Computed values

## rhombohedral CuFe2IO6 (space group R3)
MVS results
net magnetic moment: 0.00 μB/atom

## CuNi2Co3 (space group P4/mmm)
r²SCAN+rVV10 results
net magnetic moment: 1.16 μB/atom

## hexagonal Nd2AuZnSi2 (space group P-6m2), pressurized to 2 GPa
LDA (VWN) results
net magnetic moment: 1.19 μB/atom

## monoclinic Ta2Ti2CN3 (space group Pm)
DFT (PBEsol) results
net magnetic moment: 0.06 μB/atom

## kusachiite (copper bismuth oxide)
r²SCAN+D3(BJ)-ATM results
remark: not the ground state
net magnetic moment: 0.14 μB/atom

## orthorhombic CrNi5 (space group Cmmm)
r²SCAN+rVV10 results
net magnetic moment: 0.83 μB/atom

## orthorhombic Y2Fe2Ga (space group Immm), in the unit cell of Y2Ru2Ga
r2SCAN meta-GGA results
net magnetic moment: 0.80 μB/atom

## tetragonal Mn2Au3Cu (space group P4/mmm)
DFT-LDA results
net magnetic moment: 0.00 μB/atom

## rhombohedral Y2CrN (space group R-3m)
DFT (PBEsol) results
net magnetic moment: 0.81 μB/atom

## tetragonal BaVNiP2 (space group I-4m2), (110) in-plane biaxial strain of +1.6%, no out-of-plane cell relaxation
HSE06 hybrid DFT results
net magnetic moment: 0.21 μB/atom

## Mo3Mn (space group Cmmm)
HSE03 results
net magnetic moment: 0.92 μB/atom

## tetragonal Co2NiAl (space group P4/mmm), -2% uniaxial strain parallel to [110]
r2SCAN meta-GGA results
net magnetic moment: 0.78 μB/atom

## L12 MnNi3 (space group Pm-3m), -2% uniaxial strain parallel to [001]
DFT (PBEsol) results
net magnetic moment: 1.13 μB/atom
observed: unstrained MnNi3 (Cu3Au type, Pm-3m): saturation moment per atom = 1.1 μB (0 K, ordered)

## monoclinic Sc2Mn3Sn (space group C2/m)
HISS results
net magnetic moment: 1.88 μB/atom

## cubic HgRhNiIn (space group F-43m), in the unit cell of MgRhNiIn
r²SCAN+rVV10 results
net magnetic moment: 0.00 μB/atom

## MnNi5Sn2N2 (space group I4/mmm)
r2SCAN meta-GGA results
net magnetic moment: 0.29 μB/atom

## Na3MnH6 (space group R-3), -3.6% biaxial strain in the (11-20) plane
HSEsol results
net magnetic moment: 0.20 μB/atom

## D019 Fe3Ga, +0.8% biaxial strain parallel to (10-10)
MS-B86bl results
net magnetic moment: 1.76 μB/atom

## tetragonal CoPdNi2N (space group P4/mmm)
vdW-DF-cx results
remark: not the ground state
net magnetic moment: 0.00 μB/atom

## cubic NbCo4Ag (space group F-43m)
DFT-LDA results
net magnetic moment: 0.47 μB/atom

## cubic TiFeCoSi (space group F-43m), +0.75% biaxial strain parallel to (001)
DFT-LDA results
remark: doubtful: the smearing may have much effect on the result
net magnetic moment: 0.23 μB/atom
observed: unstrained TiFeCoSi (F-43m): saturation moment per atom = 0.3108 μB (magnetometry)

## tetragonal Y4Fe4B3C (space group I4mm)
r2SCAN meta-GGA results
net magnetic moment: 0.51 μB/atom

## rhombohedral VFeF6 (space group R-3), -1% biaxial strain parallel to (0001)
optB88-vdW results
net magnetic moment: 0.38 μB/atom

## L21 MnCo2Si, (001) in-plane biaxial strain of +1%, no out-of-plane cell relaxation
DFT (PBEsol) results
net magnetic moment: 1.25 μB/atom
observed: unstrained MnCo2Si (L2_1 Heusler, Fm-3m): saturation moment per atom = 1.242 μB (5 K, SQUID magnetometry)